r2SCAN gives Ta3CN2 (#12) a volume of 10.9 Å³ per atom.
LDA gives 3C-silicon carbide (#216) a volume of 10.1 Å³ per atom. In the lab, SiC (F-43m) shows a volume of 10.35 Å³/atom (diffraction).
PBE gives B2 WMo (#221) a volume of 16.0 Å³ per atom.
r2SCAN predicts that InAlO3 (#194) (under 4.5 GPa) has a volume of 10.7 Å³ per atom.
PBEsol predicts that MgY2GeS6 (P-6m2) (at 8 GPa) has a volume of 20.7 Å³ per atom.
PET-OMat-S (machine-learned potential) gives TiHfFe4 (#216) a volume of 13.5 Å³ per atom.
SCAN predicts that Co (Fm-3m) has a volume of 10.7 Å³ per atom. Measurements on it find a volume of 11.17 Å³/atom (diffraction).
PET-OMat-S (machine-learned potential) gives Cs2Sn2Br3I3 (#47) a volume of 45.6 Å³ per atom.
PET-OMat-S (machine-learned potential) gives InGaN2 (#31) (biaxially strained by -2% in the (001) plane) a volume of 13.4 Å³ per atom.
PBEsol predicts that LiOsO3 (R-3c) has a volume of 9.7 Å³ per atom.
PBE predicts that MoTaN2 (Pnnm) has a volume of 10.5 Å³ per atom.
PET-MAD-S 1.6 (machine-learned potential) predicts that CdP2 (I4122) has a volume of 22.6 Å³ per atom. Experimentally, CdP2 (Pna21) has a volume of 23.07 Å³/atom (diffraction).